NaLi$_2$Mg$_2$Hf$_4$B$_{10}$ (space group P3m1)
functional: DFT-r2SCAN
calculated E$_{gap}$: 0.0 eV

C15 TaBe$_2$
functional: DFT-r2SCAN
mean formation energy of a set of vacancies: 2.26 eV

K$_2$Ra$_2$BaO$_4$ (space group R$\bar{3}$m)
functional: HSEsol
calculated E$_g$ (direct): 3.49 eV
calculated fundamental gap including spin–orbit effects: 3.19 eV
ρ: 6.27 g/cm^3

Ti$_2$Pt$_3$Al$_2$Ge$_2$ (space group P3m1)
functional: DFT-r2SCAN
V/N: 18 A^3/atom

AlSi$_3$C$_3$NF (space group P$\bar{3}$m1)
functional: r2SCAN+rVV10
magnetic moment: 0.0 Bohr magnetons per atom

Li$_2$Mg$_3$ZrO$_6$ (space group C2/m)
functional: DFT-HSE06
E$_f$: -2.8 eV per atom

ZrPt$_3$(0001) slab (space group P6$_3$/mmc)
functional: RPBE
E$_{ad}$ of O using RPBE: 0.40 eV
E$_{ads}$ of CO (RPBE): -1.18 eV
relative adsorption energy E$_{ad}$(O) − E$_{ad}$(CO) at the RPBE level: 1.58 eV

Mg$_4$Zn$_2$As$_2$Te$_3$(0001) slab (space group P6$_3$/mmc)
functional: r2SCAN+rVV10
surface formation energy: 0.7 J m-2

Hg$_2$GeTe$_2$Se$_2$ (space group C2)
functional: r2SCAN+rVV10
V/N: 30 A^3/atom

RbCa$_5$Nb$_6$O$_{19}$ (space group Pmc2$_1$)
functional: DFT-r2SCAN
V/N: 13 A^3/atom

B3 BeSe
functional: r2SCAN+rVV10
weighted surface energy γ̄ (Wulff shape): 0.72 J m-2
percentage area of the main crystallographic form in the equilibrium habit: 100 %
flatness of the minimum-surface-energy crystal shape: 1
elongation of the equilibrium crystal habit: 1
sphericity (Wulff construction): 0.90
5 nm particle formation energy: -0.841 eV per atom

SiS$_2$ (space group P2$_1$/c)
functional: r2SCAN+rVV10
stabilisation energy of the self-trapped hole relative to the delocalised hole: 0.10 eV
ε$_{STH}$ − ε$_{VBM}$: 0.76 eV

PbMg$_2$ZrO$_6$ (space group R3)
functional: DFT-HSE06
calculated E$_{gap}$: 3.3 eV

Ti$_7$Cd$_2$Ga$_2$B$_8$ (space group Pmn2$_1$)
functional: DFT-r2SCAN
V/N: 12 A^3/atom

BaSi (space group Cmcm)
functional: DFT-r2SCAN
V/N: 32 A^3/atom
measured: volume 30.97 Å³/atom (diffraction)

Y$_{11}$Ga$_{20}$VO$_{48}$ (space group C2)
functional: r2SCANh
remark: the magnetic order is undecided
highest magnetic moment on any atom: 1.66 μ_B
μ_0M_s: 0.03 T

KNaSnS$_3$(011) slab (space group Pnma)
functional: DFT-r2SCAN
surface formation energy: 0.3 J m-2

Hf3C (space group R-3m), (10-17) surface
functional: DFT-r2SCAN
surface formation energy: 1.9 J m-2

Li$_3$Ag$_5$Cd$_8$In$_8$S$_{24}$ (space group P2), neutral vacancy on the Ag sublattice, μ_Ag at the Ag-rich limit
functional: DFT-r2SCAN
formation enthalpy: 1.3 eV

Ti$_3$TaIr$_2$O (space group Fd$\bar{3}$m)
functional: DFT-r2SCAN
ρ: 11.88 g/cm^3
energy relative to competing phases: 44 meV atom⁻¹
crystal binding energy relative to isolated atoms: 6.93 eV per atom
density of states at the Fermi energy: 0.23 per eV per atom

SbAsTe$_3$ (space group R3m)
functional: rev-vdW-DF2
vacuum level offset ΔE$_{vac}$ between the two sides of an isolated layer: 0.11 eV

Ca$_{24}$Mg$_7$PtO$_{32}$ (space group Fmmm)
functional: DFT-r2SCAN
V/N: 13 A^3/atom

YIrAl (space group Pnma)
functional: revTPSS
V/N: 19 A^3/atom

Tl$_2$Ge$_5$S$_6$ (space group P2$_1$)
functional: DFT-r2SCAN
clamped-ion permittivity ε$_∞$ computed with the r2SCAN functional: 19.41